Computed values

BiLiNa2O4 (P2/c, no. 13) by r²SCAN -> V/N 12.0 Å3/atom
CdAg2Pd (P4/mmm, no. 123) by r²SCAN -> V/N 17.1 Å3/atom
Ni2SbTe2 (P6_3/mmc, no. 194) by r²SCAN -> V/N 21.7 Å3/atom; vs experiment: volume = 20.75 Å³/atom (diffraction)
Cd2Ca (Fd-3m, no. 227) by r²SCAN -> V/N 25.1 Å3/atom
In9Rh2Cs (P6/mmm, no. 191) by r²SCAN -> V/N 25.2 Å3/atom
WAlO4 (C2/m, no. 12) by r²SCAN -> V/N 9.9 Å3/atom; vs experiment: volume = 9.78 Å³/atom (diffraction)
BiCuO2 (P21/m) by GGA-PBEsol -> V/N 15.9 Å3/atom
Bi3O2SCl3 (P4mm, no. 99) by r²SCAN+rVV10 -> V/N 22.0 Å3/atom
ZnHoSbO (P4/nmm, no. 129) by r²SCAN -> V/N 19.3 Å3/atom
Mn2MgF6 (R3, no. 146) by r²SCAN+U -> V/N 13.5 Å3/atom
V2La2C3 (C2/m, no. 12) by r²SCAN -> V/N 16.0 Å3/atom
NbCa2ON2 (P-3m1, no. 164) by r²SCAN+rVV10 -> V/N 12.4 Å3/atom
ThMgCu2Se4 (Pm, no. 6) by r²SCAN -> V/N 23.2 Å3/atom
GaLiPo2 (P-4m2, no. 115) by r²SCAN+rVV10 -> V/N 32.0 Å3/atom
ZrF3 (P4/ncc) by r²SCAN -> V/N 11.9 Å3/atom
ZnBa2O2I2 (C2/m, no. 12) by r²SCAN+rVV10 -> V/N 27.2 Å3/atom
AlCoIr2 (Fm-3m, no. 225) by r²SCAN -> V/N 13.2 Å3/atom
VNi2Tl2S4 (C222, no. 21) by GGA-PBEsol -> V/N 19.6 Å3/atom
YPo (Fm-3m, no. 225) by r²SCAN -> V/N 31.8 Å3/atom; vs experiment: volume = 30.53 Å³/atom (diffraction)
AlC2N3Te (Pmmn) by r²SCAN+D4 -> V/N 19.1 Å3/atom
Al3HfMg4B4 (P-6m2, no. 187) by r²SCAN -> V/N 14.7 Å3/atom
Mo6KS8 (R-3, no. 148) by r²SCAN -> V/N 19.7 Å3/atom
GaSbO4 (Cmmm, no. 65) by r²SCAN+rVV10 -> V/N 10.7 Å3/atom
Cd8Rb6O11 (P2_1/c, no. 14) by r²SCAN -> V/N 18.9 Å3/atom
Ga3TlCu (P4/nmm, no. 129) by r²SCAN -> V/N 19.9 Å3/atom
LiBH4 (I-4, no. 82) by rev-vdW-DF2 -> V/N 8.4 Å3/atom
ScPS4 (P-1, no. 2) by r²SCAN+D4 -> V/N 22.1 Å3/atom
ZrGeF6 (R3, no. 146) by r²SCAN -> V/N 16.9 Å3/atom
ReMoO2Br4 (Cm, no. 8) by optB86b-vdW -> V/N 21.2 Å3/atom
LaTiNbO6 (Pna21) by r²SCAN -> V/N 12.6 Å3/atom
HgAgSI (P2_12_12_1, no. 19) by r²SCAN+rVV10 -> V/N 28.8 Å3/atom; vs experiment: HgAgSI (Pmma): volume = 29.06 Å³/atom (diffraction)
RbAu3Te2 (P-3m1) by r²SCAN -> V/N 34.1 Å3/atom